Simulation summary

Crystal  Symmetry  Case  Theory  Remark  Bulk elastic modulus [GPa]  experimental value
ZrRuCoAl  F-43m, No. 216  -  DFT (PBEsol)  -  195  -
CdBi2S4  R-3m  -  r²SCAN+D3(BJ)  -  42  -
InAl4N4As  I-4, No. 82  -  r2SCAN meta-GGA  -  156  -
Mg2BO3F  R-3c, No. 167  -  DFT (PBEsol)  -  77  -
Sn2SBr2  R-3m, No. 166  -  r²SCAN+rVV10  -  24  -
UCo4Ga  F-43m, No. 216  -  PET-OMat-S (machine-learned potential)  -  178  -
NiFeCo6  Cmmm  -  PET-OMat-S (machine-learned potential)  -  175  -
ScPtCuSn  F-43m, No. 216  -  PET-OMat-S (machine-learned potential)  -  121  -
Y4AsP2Se  P2/m, No. 10  -  PET-MAD-S 1.6 (machine-learned potential)  -  76  -
TiCo2Zn3  Cmmm, No. 65  -  PET-OMat-S (machine-learned potential)  -  123  -
LaCoIrAsP  C222, No. 21  -  DFT (PBEsol)  -  126  -
Zn2Cd2S3Se  P4/mmm, No. 123  -  MACE-MPA-0 (machine-learned potential)  -  75  -
ScLaSe3  P21/m  -  DFT (PBEsol)  -  51  -
MoMnIrGe  F-43m  -  DFT (PBEsol)  doubtful  248  -
CdSnGePAs  P1, No. 1  -  PET-MAD-S 1.6 (machine-learned potential)  -  56  -
CuAsN2  I-42d, No. 122  fixed CuPN2 cell  vdW-DF2  -  270  -
theta-Al2Cu  -  -  DFT (PBEsol)  -  109  bulk modulus = 113.4 GPa (4.2 K, ultrasonic pulse-echo)
Y4CuZn  P4/mmm, No. 123  -  MACE-MPA-0 (machine-learned potential)  -  51  -
HgGeTeO6  P312, No. 149  -  r2SCAN meta-GGA  -  133  -
Sr2Mg2ZnHg3Si4  Cm  on the lattice of Sr2Mg2ZnCu3Si4  PET-OMat-S (machine-learned potential)  -  105  -
Cd2SSe  P3m1  -  DFT (PBEsol)  -  56  -
Cu2Ge3  P63/mmc  -  PET-OMAD-S (machine-learned potential)  -  100  -
La2CI2  P-3m1, No. 164  -  BEEF-vdW  -  23  -
LiCd2ScTe4  I-42m, No. 121  -  r2SCAN meta-GGA  -  32  -